Simulation summary

formula & space group & system & method & remark & result & experiment \\
\hline
ordered MgTe0.5Se0.5 & #160 & - & QSGW & - & computed bandgap 4.01 eV & - \\
Ga2BaB2O7 & #63 & - & r2SCAN meta-GGA & - & volume per atom 12.4 Å³/atom & volume = 12.36 Å³/atom (diffraction) \\
Ag2InGaTe4 & I-4 & - & r2SCAN meta-GGA & - & e-ph coupling parameter for 0.1 doped holes per atom using the r²SCAN functional 0.31; logarithmic average frequency of the Eliashberg function α²F(ω) from r2SCAN with 0.1 doped holes per atom 6.3 meV; anisotropic T_c at a doping of 0.1 holes per atom (r2SCAN) 0.0 K; SC transition temperature (r2SCAN, hole-doped, 0.1 h⁺/atom) 0.0 K & - \\
YSi2 (yttrium disilicide) & #65 & - & r2SCAN meta-GGA & - & volume per atom 19.5 Å³/atom & YSi2 (P6/mmm): volume = 17.71 Å³/atom (diffraction) \\
CaSc2O4 (calcium scandium oxide) & #62 & - & Boltzmann equation in the hybrid HSE06 & - & wave-like tunneling fraction of κ_L at room temperature from the Boltzmann transport equation with HSE06 10.29 %; HSE06 Boltzmann-transport lattice thermal conductivity anisotropy (highest/lowest direction) at room temperature 2.39; smallest eigenvalue of κ_lat (HSE06, phonon BTE, T = 300 K) 4.64 W m-1 K-1; mode-averaged phonon linewidth normalized by frequency at room temperature with the HSE06 hybrid functional 1.9 %; HSE06 lattice thermal conductivity κ_lat at room temperature, averaged over x, y and z 6.8 W m-1 K-1 & - \\
Pt3Tl & Pm-3m & spin-orbit: if heavy & derived from Eliashberg theory (on r2SCAN's linear response, with PBEsol's spin-orbit correction) & - & thermodynamic critical field H_c at 0 K 12 mT & - \\
LiAlO2 (lithium aluminium oxide) & #92 & (100)-oriented surface & r2SCAN meta-GGA & - & VBM depth below vacuum 5.71 eV & - \\
C54 TiSi2 & Fddd & spin-orbit: if heavy & linear response in r2SCAN & - & λ_ep 0.30 & - \\
kesterite ZnAg2GeS4 & #82 & - & derived from AMSET without the carriers' screening of phonons (r2SCAN's bands fitted to HSE06's, with spin-orbit coupling), and from the phonons' Boltzmann equation (r2SCAN) & - & ZT_max (p-type, T = 900 K, κ_ph scaled from 300 K) 1.906 & - \\
BaC4O4 (barium squarate) & #140 & - & r2SCAN meta-GGA & - & mass density 3.29 g/cc; energy relative to competing phases 320 meV/atom; cohesive energy per atom 6.14 eV atom⁻¹ & - \\
YLa3Se6 & #148 & - & a fit to the RPA's screening (on r2SCAN's bands) & - & inverse screening length 1.19 Å⁻¹ & - \\
Co3Ti4 (3-1-21) & #148 & - & r2SCAN meta-GGA & - & surface formation energy 2.31 J/m² & - \\
Nd5O4(TeO3)2Cl3 & C2/m & - & r2SCAN+rVV10 & - & rigidity modulus 30 GPa; elastic modulus (E) 78 GPa & - \\
Zn2HfO4 & P4122 & - & r2SCAN0 & - & computed bandgap 5.84 eV & - \\
GaCuTeSe & #25 & temperature: 300 & Boltzmann equation in r2SCAN & - & mode-averaged phonon linewidth normalized by frequency at room temperature with the r2SCAN meta-GGA 1.5 % & - \\
GaZn2Mo & #123 & - & r2SCAN meta-GGA & - & mass density 8.60 g/cc; energy relative to competing phases 84 meV/atom; cohesive energy per atom 2.91 eV atom⁻¹; density of states at the Fermi energy 0.50 per eV per atom & - \\
CdKAs & #129 & - & HSE06 hybrid DFT & - & computed bandgap 0.89 eV & - \\
Zn3PBr2Cl & #6 & - & HSEsol & - & net magnetic moment μ 0.00 Bohr magnetons per atom & - \\
YMg2Cr3S8 & R-3m & temperature: 300 & Boltzmann equation in PBEsol & without scattering by spins & average phonon thermal conductivity at room temperature from Boltzmann transport with the PBEsol functional 8.45 W m-1 K-1; smallest eigenvalue of κ_lat (PBEsol, phonon BTE, T = 300 K) 8.20 W m-1 K-1; max/min anisotropy ratio of κ_lat at room temperature from Boltzmann transport calculations using the PBEsol functional 1.09 & - \\
Zn2Hg5Dy4 & #10 & - & r2SCAN+rVV10 & 4f moments left out & net magnetic moment μ 0.00 Bohr magnetons per atom & - \\
CuRhNd & #62 & spin-orbit: if heavy & r2SCAN meta-GGA & - & α²F-weighted log-average phonon energy from r2SCAN, including any correction for SOC 10.6 meV; electron–phonon coupling constant times mean square phonon energy (r2SCAN, including any spin–orbit correction) 45 meV² & - \\
GaInAu2O4 & #164 & - & r2SCAN meta-GGA & - & phonon thermal conductivity κ_ph in the direction where it is highest, from the Boltzmann equation with r2SCAN at room temperature 21.45 W m-1 K-1; κ_L(isotopically pure)/κ_L(natural) − 1 (r2SCAN, 300 K) 0.17 % & - \\
rhodonite (manganese(II) metasilicate) & - & - & r2SCAN+U with the gap of HSE06, with independent particles & - & film k at 193 nm 0.13; film n at 193 nm 2.00 & - \\
ZrLu2O5 (201) & #2 & - & r2SCAN meta-GGA & - & surface formation energy 1.16 J/m² & - \\
ZrNbNi6 & P-6m2 & - & r2SCAN meta-GGA & - & net magnetic moment μ 0.00 Bohr magnetons per atom & - \\
AsTe & Fm-3m & - & the RPA on the volume (on r2SCAN's orbitals) & - & RPA equilibrium volume 25.50 Å³/atom & - \\
InCdAgSe3 & #20 & - & r2SCAN meta-GGA & - & mass density 5.59 g/cc; energy relative to competing phases 2 meV/atom; cohesive energy per atom 2.93 eV atom⁻¹ & - \\
GdLiO2 & #62 & - & r2SCAN meta-GGA & - & formation energy from the elements -3.07 eV atom⁻¹ & - \\
SmKGeSe4 & #4 & - & r2SCAN meta-GGA & - & formation energy from the elements -1.33 eV atom⁻¹ & - \\
Mg5Pd10Si16 & F-43m & (100) surface & r2SCAN meta-GGA & - & surface formation energy 1.24 J/m² & - \\
ordered Zr0.75Ti0.25O2 & #121 & - & r2SCAN+rVV10 & - & net magnetic moment μ 0.00 Bohr magnetons per atom & - \\
orthorhombic magnesium germanium nitride & #33 & - & r2SCAN, quasi-harmonic to first order & - & mean linear thermal expansion coefficient at room temperature from r2SCAN 4.3 10⁻⁶/K; mean α_L (r²SCAN, 300–1000 K) 6.0 10⁻⁶/K; average Grüneisen parameter at room temperature (r2SCAN) 0.84; r2SCAN thermal pressure coefficient at room temperature 2.01 MPa/K & - \\